NaSbO3 [Cmcm], +1% uniaxial strain along [010] by GGA-PBEsol → CBM effective mass 0.49 m₀
SrMoS4 [I41/amd], +4.5% biaxial strain in the (001) plane by PET-OMat-S+D3(BJ) (machine-learned potential) → strain energy per atom 17.80 meV per atom, average in-plane stress (σxx + σyy)/2 (tensile > 0) 1.946 GPa
Ti3Si4C7 [R3m], +2.4% biaxial strain in the (0001) plane by GGA-PBEsol → theoretical band-gap energy 0.93 eV
Sr4In2N [I41/amd] by MACE-MPA-0 (machine-learned potential) → cell volume per atom 30.1 Å³ per atom
K3NaNb4O12 [Im-3m], -3.6% biaxial strain in the (111) plane by HSE06 → theoretical band-gap energy 2.83 eV
Mg3WPt12 [P4/mmm] by r²SCAN → heat of formation -0.56 eV atom⁻¹
Mg4Rh2PtAu [R-3m] by MS2 (remark: doubtful: it includes the strain energy of another functional's geometry) → heat of formation -0.61 eV atom⁻¹
InAl3BSb5 [R3m] by PET-MAD-S 1.6 (machine-learned potential) → heat of formation -0.01 eV atom⁻¹
CdAl2O4 [R3m] by HSE06 → theoretical band-gap energy 3.71 eV
NbO2 [Fm-3m] by HSE06 → cell volume per atom 10.1 Å³ per atom [observed: NbO2 (I41/a): volume = 11.72 Å³/atom (diffraction)]
Cr3Pt5 [P4/mmm], on the lattice of V3Pt5 by LDA → magnetic moment 0.07 μB/atom
SrHgAs [P-6m2] by HSE06 (remark: doubtful: the cell is unstable against strain in DFT) → elastic tensor component C11 35.33 GPa, elastic tensor component C12 94.79 GPa, elastic tensor component C13 16.27 GPa, elastic tensor component C33 62.56 GPa, elastic tensor component C44 21.57 GPa
C2Cl2FNS [P212121] by r²SCAN+rVV10 → CBM effective mass 2.46 m₀
Co2Ni3Al3 [P4/mmm] by PET-OMat-S (machine-learned potential) → Voigt–Reuss–Hill shear modulus 60.68 GPa, polycrystalline Young's modulus (Hill) 161.9 GPa, νH 0.334
ordered Ba0.25Sr0.75S [P4/mmm] by AM05 → bulk elastic modulus 50 GPa
Ce4PdPtN4 [Cmmm] by PET-OMat-S (machine-learned potential) → cell volume per atom 16.3 Å³ per atom
Sc5GeSeS4 [C2/m], +2.4% biaxial strain in the (010) plane by GGA-PBEsol → cell volume per atom 20.3 Å³ per atom
BaPdCuGa [R3m] by SevenNet-0 (machine-learned potential) → elastic tensor component C44 11.67 GPa, νH 0.345, speed of sound (longitudinal, polycrystalline) 3.349 km/s, shear sound speed (polycrystalline) 1.629 km/s, θD from elastic constants 189.7 K
InSn [P-6m2] by HSE06 → mean density of states in a window of roughly ±0.2 eV centred on EF 0.498 states/eV per atom
cubic antiperovskite Ca3SnO, +1.5% uniaxial strain along [111] by MACE-MPA-0 (machine-learned potential) → cell volume per atom 23.3 Å³ per atom [observed: unstrained Ca3SnO (Pm-3m): volume = 22.59 Å³/atom (diffraction)]
Mn2Ni3Zn [P-3m1] by PET-OMat-S (machine-learned potential) → cell volume per atom 12.1 Å³ per atom
K2MgI4 [Cmmm] by r²SCAN (remark: without LO-TO splitting) → ω_max(Γ) 207 cm^-1
Mo4Co3Pt3 [P3m1] by MACE-MPA-0 (machine-learned potential) → lowest optical phonon frequency at Γ (imaginary shown as negative) -54.63 cm^-1
UPd2Si2 [I4/mmm], +1.2% biaxial strain in the (001) plane by HSE06 (remark: doubtful: the result may have an error that comes from the set-up or the analysis) → largest atomic spin magnetic moment 2.443 μ_B [observed: UPd2Si2 (I4/mmm): ordered moment = 2.2 μB (for U, give or take 0.1, at 5 K, by neutron diffraction, on a single crystal)]